Relaxed structures from a DFT study of interstitial C in TiO2 (I41/amd)

They can include metastable forms and reference structures, such as a clean host or a free molecule. Learned potentials proposed many of the starting structures, and made any amorphous part.

A periodic cell (CO48Ti24, charge +2), relaxed in r2SCAN with forces of up to 0.33 eV/Å left:
73
Lattice="0 0 9.58 -7.5551 7.5551 0 -9.4438 -1.8888 4.79" pbc="T T T"
Ti -3.657 2.824 1.164
Ti -7.545 6.779 1.252
O -5.559 2.703 1.611
O -9.459 6.552 1.587
O -7.573 2.663 3.149
O -3.751 2.887 3.201
O -11.348 6.609 3.164
O -7.573 6.733 3.205
Ti -5.678 -0.94 3.585
Ti -9.434 2.859 3.643
Ti -9.474 6.656 3.567
Ti -5.591 2.833 3.652
O -9.391 4.747 3.924
O -9.457 0.921 3.972
O -5.628 0.934 4.01
O -1.915 0.988 3.993
O -13.196 4.703 3.96
O -5.782 4.699 3.987
O -13.269 2.81 5.549
O -9.467 2.855 5.513
O -9.494 6.641 5.548
O -5.737 -0.955 5.573
O -9.433 -0.901 5.601
O -5.691 2.821 5.584
Ti -13.258 4.696 5.935
Ti -9.541 4.808 5.913
Ti -5.647 0.901 5.987
Ti -9.404 0.991 5.976
Ti -1.887 0.99 5.974
Ti -5.788 4.685 6.009
O -11.402 4.75 6.299
O -11.291 0.974 6.398
O -7.551 0.985 6.398
O -3.774 0.984 6.375
O -15.148 4.68 6.379
O -7.621 4.733 6.42
O -9.559 4.677 7.804
O -13.262 4.68 7.927
O -5.662 0.938 7.979
O -1.888 0.92 7.96
O -9.42 0.985 7.961
O -5.707 4.707 7.986
Ti -11.406 4.746 8.341
Ti -7.551 0.917 8.367
Ti -3.772 0.937 8.366
Ti -11.298 0.986 8.403
Ti -15.127 4.7 8.371
Ti -7.728 4.706 8.382
O -7.515 -0.959 8.787
O -3.714 2.834 8.771
O -11.341 2.862 8.769
O -11.329 6.612 8.756
O -7.466 2.837 8.902
O -7.62 6.539 8.898
O -3.719 0.942 10.347
C -8.767 4.344 10.288
O -11.519 4.758 10.325
O -7.696 0.851 10.39
O -11.214 0.99 10.384
O -15.1 4.673 10.361
Ti -11.508 2.883 10.735
Ti -7.56 -1.057 10.79
O -7.572 4.63 10.792
Ti -11.363 6.623 10.763
Ti -7.296 2.548 10.856
O -9.368 3.376 10.93
O -9.454 -1.023 11.195
O -5.694 -0.863 11.182
O -13.283 2.787 11.158
O -11.246 2.826 12.626
O -7.573 -1.02 12.773
Ti -9.465 -0.947 13.147
Ti -13.309 2.82 13.157

A periodic cell (CO48Ti24), relaxed in r2SCAN with forces of up to 0.30 eV/Å left:
73
Lattice="0 0 9.58 -7.5551 7.5551 0 -9.4438 -1.8888 4.79" pbc="T T T"
Ti -3.717 2.833 1.182
Ti -7.725 6.512 1.207
O -5.589 2.611 1.636
O -9.578 6.868 1.688
O -7.571 2.702 3.14
O -3.761 2.892 3.204
O -11.4 6.572 3.209
O -7.63 6.584 3.189
Ti -5.697 -0.951 3.605
Ti -5.623 2.83 3.628
Ti -9.508 6.674 3.611
Ti -9.401 2.887 3.679
O -9.443 0.92 3.974
O -5.651 0.928 4.015
O -1.938 1.004 4.033
O -13.229 4.69 3.975
O -5.756 4.691 3.97
O -9.445 4.762 3.98
O -9.456 2.842 5.54
O -9.52 -0.967 5.579
O -5.698 -0.957 5.582
O -13.305 2.806 5.557
O -5.687 2.818 5.579
O -9.509 6.647 5.598
Ti -9.453 0.873 5.933
Ti -5.666 0.908 5.984
Ti -1.878 1.003 5.998
Ti -13.328 4.693 5.966
Ti -5.776 4.69 6.005
Ti -9.527 4.782 5.973
O -11.404 4.728 6.334
O -7.569 0.932 6.372
O -11.328 0.968 6.392
O -3.776 1.025 6.374
O -7.598 4.71 6.399
O -15.159 4.77 6.388
O -9.451 0.932 7.944
O -13.276 4.673 7.948
O -9.546 4.695 7.868
O -5.647 4.654 7.948
O -5.673 0.892 7.961
O -1.895 0.922 7.975
Ti -7.578 0.902 8.334
Ti -15.172 4.702 8.323
Ti -11.394 4.757 8.326
Ti -3.783 0.95 8.356
Ti -11.3 0.999 8.405
Ti -7.661 4.669 8.439
O -7.577 -0.992 8.787
O -7.476 2.737 8.817
O -3.707 2.843 8.764
O -11.33 2.872 8.772
O -11.345 6.624 8.758
O -7.544 6.552 8.812
O -3.803 0.966 10.317
C -8.579 4.597 10.315
O -11.447 4.787 10.335
O -7.707 0.847 10.377
O -11.16 1.013 10.391
O -15.102 4.668 10.362
O -7.167 4.59 10.569
Ti -11.404 2.933 10.747
Ti -7.588 -1.059 10.785
Ti -7.366 2.59 10.789
Ti -11.393 6.661 10.775
O -9.221 3.529 10.948
O -13.207 2.823 11.138
O -9.46 -1.034 11.196
O -5.716 -0.871 11.192
O -11.212 2.821 12.642
O -7.584 -0.998 12.776
Ti -13.258 2.821 13.129
Ti -9.457 -0.99 13.195
